Calculated properties

formula, symmetry, theory, V/N [Å3/atom], lab value
Ga1 Mg1 Nb1 Ru1, #216, r²SCAN, 15.3, -
Ir1 Ru1 V2, #71, r²SCAN, 13.6, -
LaYS2, R3m, r²SCAN, 23.7, -
Br6 Li2 Mn1, #148, r2SCAN+U+rVV10, 24.5, -
Np1 Pt3, #194, r²SCAN, 17.8, -
Au4 In5 Sr1, #12, r²SCAN, 25.1, -
O5 Rb2 Si1 Zr1, #62, r²SCAN, 14.5, -
C2 Ga1 V5, #71, r²SCAN, 11.3, -
Al1 Ga1 Ni4 Zr2, #164, r²SCAN, 14.4, -
EuGe2 (europium digermanide), #65, r²SCAN, 23.6, -
HgAu2O4, I41/a, r²SCAN, 13.2, -
Cu3 P2 Rb3, #166, r2SCAN+rVV10, 24.9, -
Mn4 Ti1 V3, #47, r²SCAN, 13.2, -
Eu1 Ge3 Ir1, #107, r²SCAN, 19.7, -
Ca2 In1 Mg1 N1, #123, r²SCAN, 21.4, -
Am1 K2 O12 Te3, #166, r²SCAN, 16.1, -
Au3 Eu7, #186, r²SCAN, 33.0, -
Sc8NiGa3, P63mc, r²SCAN, 20.1, -
F5 Li2 V1, #15, r2SCAN+U, 10.4, -
F11 O1 V3, #1, r2SCAN+U+rVV10, 12.1, -
Zr(C2O4)(OH)2, C2/c, r²SCAN, 10.2, "volume = 10.13 Å³/atom (293 K, diffraction)"
YUC2, R-3m, r²SCAN, 16.1, -
Ca3 P2 Pd7, #65, r²SCAN, 17.9, -
Hf15 O32 Si1, #1, r²SCAN, 11.4, -
KTe6, C2/c, r2SCAN+rVV10, 34.7, -
Ba1 Br6 Hg1, #10, r2SCAN+rVV10, 36.2, -
In3 Ir2 Mg3 Pt1, #189, r²SCAN, 17.7, -
Fe1 Ge1 Ti1, #38, r²SCAN, 14.1, -
C2 Nb3 Sc1 Sn2, #156, r²SCAN, 16.3, -
C15H20BrNO3, #4, r2SCAN+rVV10, 8.9, -
Fe5 Hf6 Rh1, #71, r²SCAN, 15.8, -
Mg2AgIn, Pmm2, r²SCAN, 20.2, -